At the r2SCAN+D3(BJ) level, trigonal Sr2Al2Te5 (P-3m1) shows an average volume per atom of 35.0 Å³ per atom. According to HSE, tetragonal ordered MnSn0.5Ge0.5 (I4mm) (+3% biaxial strain parallel to (001)) has an average volume per atom of 15.3 Å³ per atom. According to SevenNet-l3i5 (machine-learned potential), orthorhombic InAl3As3Bi (Amm2) has an average volume per atom of 27.7 Å³ per atom. According to GGA-PBEsol, orthorhombic Cs2K2HfS4 (C222) has an average volume per atom of 43.8 Å³ per atom. According to N12, Rb3FeH6 (Fm-3m) has an average volume per atom of 15.7 Å³ per atom. According to r²SCAN, rhombohedral lanthanum yttriate (LaYO3) (R-3) (+1.5% biaxial strain parallel to (11-20)) has an average volume per atom of 16.3 Å³ per atom. At the PET-OMat-S (machine-learned potential) level, tetragonal Ge4SnS3Se2 (I4/mmm) (under 1 GPa) shows an average volume per atom of 22.0 Å³ per atom. At the r²SCAN level, monoclinic Si4CSn3 (Cm) (under 1.5 GPa) shows an average volume per atom of 21.4 Å³ per atom. According to HISS, trigonal Ti2TaV3C4 (P-3m1) (under 4 GPa) (remark: doubtful: the cell isn't fully relaxed) has an average volume per atom of 11.2 Å³ per atom. According to r2SCAN+D3(BJ), Ag2HgSiS2Se2 (Fmm2) has an average volume per atom of 23.7 Å³ per atom. At the r²SCAN level, Ti5In11 (P4mm) shows an average volume per atom of 20.5 Å³ per atom. At the GGA-PBE level, orthorhombic TaMnP (Pnma) shows an average volume per atom of 13.0 Å³ per atom. At the r²SCAN level, trigonal Pb5CdSe3Te3 (P3m1) shows an average volume per atom of 30.9 Å³ per atom. At the GGA-PBEsol level, Mo2Ru3IrCo2 (Pmm2) shows an average volume per atom of 13.0 Å³ per atom. At the HSE level, NaYbSe2 (P63/mmc) shows an average volume per atom of 25.0 Å³ per atom. As measured, NaYbSe2 (R-3m) has a volume of 24.67 Å³/atom (298 K, diffraction). According to GGA-PBEsol, monoclinic ordered Sn0.2Ge0.8Te (C2/m) has an average volume per atom of 26.6 Å³ per atom. At the EAM (force field) level, monoclinic Co2AgNi5 (P2) shows an average volume per atom of 11.9 Å³ per atom. At the GGA-PBEsol level, rhombohedral Ag3CuSe2 (R32) shows an average volume per atom of 20.3 Å³ per atom. According to SCAN+rVV10, tetradymite-type Sb2SeTe2 (-1% biaxial strain parallel to (11-20)) has an average volume per atom of 30.3 Å³ per atom. Measurements on unstrained Sb2SeTe2 (R-3m) find a volume of 30.32 Å³/atom (302 K, diffraction). At the CHGNet 0.3.0 (machine-learned potential) level, orthorhombic cobalt digermanide (CoGe2) (Cmce) shows an average volume per atom of 14.7 Å³ per atom. According to SevenNet-0 (machine-learned potential), trigonal Sb2Ga2NAs3 (P3m1) has an average volume per atom of 24.1 Å³ per atom. According to HSE, Ca2CoZnO2S2 (P3m1) has an average volume per atom of 17.4 Å³ per atom. At the r²SCAN level, PtAuIn3 (P2/m) shows an average volume per atom of 21.3 Å³ per atom. According to DFT-LDA, cubic RhCu7 (Fm-3m) (-1% biaxial strain parallel to (001)) has an average volume per atom of 11.2 Å³ per atom. At the GGA-PBEsol level, Ag2CdSnTeS2Se (Cm) (+2.4% uniaxial strain along [010]) shows an average volume per atom of 26.8 Å³ per atom. At the r²SCAN level, rhombohedral VMoCl6 (R-3) shows an average volume per atom of 22.0 Å³ per atom. At the r²SCAN level, tetragonal CsSn2Br5 (I4/mcm) (uniaxial strain ∥ [110]: -3%) shows an average volume per atom of 35.3 Å³ per atom. Experimentally, unstrained CsSn2Br5 (I4/mcm) has a volume of 34.36 Å³/atom (diffraction). At the MACE-MPA-0 (machine-learned potential) level, orthorhombic WIr2Co (Amm2) shows an average volume per atom of 13.8 Å³ per atom. According to Stillinger-Weber (force field), trigonal Cd4S2SeTe (P3m1) has an average volume per atom of 27.6 Å³ per atom. At the GGA-PBEsol level, cubic silicon(IV) oxide (SiO2) (Fd-3m) shows an average volume per atom of 17.4 Å³ per atom. When SiO2 (Fd-3m) is measured, the volume is 15.04 Å³/atom (diffraction). According to revM06, rock-salt yttrium(III) nitride (Fm-3m) (-0.8% biaxial strain parallel to (110)) has an average volume per atom of 14.5 Å³ per atom. In experiments on unstrained YN (Fm-3m), the volume is 14.65 Å³/atom (diffraction). According to GGA-PBEsol, Al7P2As3Sb2 (Cm) has an average volume per atom of 23.8 Å³ per atom.